compound  symmetry  case  theory  remark  result  measured
Li2FeO3  C2/m, #12  -  r2SCAN+U  -  maximum on-site magnetic moment 3.24 Bohr magnetons; magnetisation μ0M 0.00 T; magnetic energy difference ΔE = E_other − EFM (lowest-energy other order) -59.3 meV per magnetic atom  -
KFeCr2O8  C2/m, #12  -  r2SCAN+U  -  density ρ 2.99 g/cm³; energy above the lowest-energy combination of other phases -26 meV per atom  -
TmGaO3  P63/mmc, #194  -  DFT-r2SCAN  -  density ρ 7.96 g/cm³; energy above the lowest-energy combination of other phases 34 meV per atom  -
FeAs2  Pnnm  -  r2SCAN+rVV10  -  compression modulus 155 GPa  -
HfTeSe  Cm, #8  -  r2SCAN+rVV10  -  net magnetization 0.0 μ_B/atom  -
Zr3Te2S4  P3m1, #156  -  r2SCAN+rVV10  -  cell volume per atom 26 Å³ per atom  -
TiOCl (titanium(III) oxide chloride)  Pmmn, #59  u: 6.0, double counting: following, kelvin: 600  PBEsol+DMFT at 600 K with U = 6 eV, paramagnetic  -  paramagnetic DMFT band gap 1.0 eV; maximum persistent local magnetic moment along one axis in the paramagnetic state (DMFT) 1.0 Bohr magnetons; largest equal-time local moment ⟨m_z²⟩^(1/2) from dynamical mean-field theory (DMFT) 1.34 Bohr magnetons  TiOCl (orthorhombic FeOCl type, Pmmn): band gap 2.0 eV (optical spectroscopy)
Ba2GdTaO6 (barium gadolinium tantalum oxide)  I4/m, #87  -  DFT-r2SCAN  -  formation energy from the elements -3.4 eV atom⁻¹  -
Li3Ge  P-6m2, #187  -  DFT-PBE  -  net magnetization 0.0 μ_B/atom  -
Th4BC2  I4/mmm, #139  -  DFT-r2SCAN  -  density ρ 10.73 g/cm³; energy above the lowest-energy combination of other phases 114 meV per atom; cohesive energy Ec 6.72 eV atom⁻¹; D(EF) 0.78 per eV per atom  -
AgCrF3  C2/c, #15  -  r2SCAN+U  -  maximum on-site magnetic moment 3.07 Bohr magnetons; magnetisation μ0M 0.00 T; magnetic energy difference ΔE = E_other − EFM (lowest-energy other order) -4 meV per magnetic atom  -
Ca2PtCu  Amm2, #38  -  DFT-r2SCAN  -  net magnetization 0.0 μ_B/atom  -
RbAlSi  P63/mmc, #194  -  r2SCAN+rVV10  -  density ρ 2.59 g/cm³; cohesive energy Ec 3.21 eV atom⁻¹  -
ordered NiSe0.5S0.5  P-6m2, #187  -  DFT-r2SCAN  -  formation energy from the elements -0.4 eV atom⁻¹  -
PdSi2Se5  Amm2, #38  -  optB86b-vdW  -  net magnetization 0.0 μ_B/atom  -
Sm3Zn11  Immm  -  DFT-PBE  4f moments left out  net magnetization 0.0 μ_B/atom  -